r2SCAN gives Nb8SnCa7F48 in P1, no. 1 a computed electronic band gap of 0.4 eV.
r2SCAN+rVV10 gives ZnCdTe2 in Pna21, no. 33 a computed electronic band gap of 1.5 eV.
r2SCAN gives Ru2BaSb2 in I4/mmm, no. 139 a computed electronic band gap of 0.0 eV.
r2SCAN predicts that B14C12N13 in P-3, no. 147 has a computed electronic band gap of 0.8 eV.
HSE06 gives strontium orthovanadate (Sr3V2O8) in R-3c, no. 167 a computed electronic band gap of 5.3 eV. Experiment gives Sr3V2O8 (rhombohedral, R-3m) an optical gap of 3.85 eV (fundamental absorption boundary, optical absorption).
HSE06 gives HfSc2HgS6 in C2/m, no. 12 a computed electronic band gap of 2.3 eV.
r2SCANh predicts that Ba24AgN8F23 in P1 has a computed electronic band gap of 1.9 eV.
HSE06 gives TlCrS2 in R-3m a computed electronic band gap of 0.2 eV.
HSE06 gives RbPb4(AsO4)3 in P63 a computed electronic band gap of 4.7 eV.
HSE06 gives wurtzite BP in P63mc a computed electronic band gap of 1.7 eV. In the lab, BP (sphalerite) shows a band gap of 2.1 eV (298 K, approximate).
HSE06 gives gallium chloride (GaCl3) in C2/m, no. 12 a computed electronic band gap of 5.5 eV.
HSE06 gives CuHgBe2InTe5 in C2 a computed electronic band gap of 1.7 eV.
HSE06 gives SnZrSeS2 in Pnma, no. 62 a computed electronic band gap of 1.4 eV.
HSE06 gives CdHgAs4 in F222, no. 22 a computed electronic band gap of 0.2 eV.
r2SCAN predicts that AlIrOsHf in F-43m, no. 216 has a computed electronic band gap of 0.5 eV.
HSE06 gives InKGe4Se8S2 in I-4, no. 82 a computed electronic band gap of 3.0 eV.
HSE06 predicts that Cu2SiSe2S in Cc, no. 9 has a computed electronic band gap of 1.7 eV.
r2SCAN gives Nb4Ta6NaS4 in P4/mmm, no. 123 a computed electronic band gap of 0.0 eV.
r2SCAN+rVV10 gives 2H-GeSi a computed electronic band gap of 0.6 eV. Experimentally, Si0.5Ge0.5 (alloy, amorphous) has an optical gap of 1.45 eV (film, hydrogenated a-Si,Ge:H, about 50 at.% Ge, glow discharge, Tauc plot).
HSE06 gives Ga5Se7 in R-3, no. 148 a computed electronic band gap of 0.0 eV.
HSE06 gives SnGe7 in P-43m a computed electronic band gap of 0.1 eV. In experiments on SnGe7 (alloy, Fd-3m), the band gap is 0.46 eV (film, 295 K, photoluminescence peak).
r2SCANh predicts that TlAg31S16 in Imm2 has a computed electronic band gap of 1.4 eV.
r2SCAN predicts that trivanadium heptaoxide (V3O7) in C2/m, no. 12 has a computed electronic band gap of 0.0 eV.
HSE06 predicts that GaBeB3O7 in P21/m, no. 11 has a computed electronic band gap of 6.8 eV.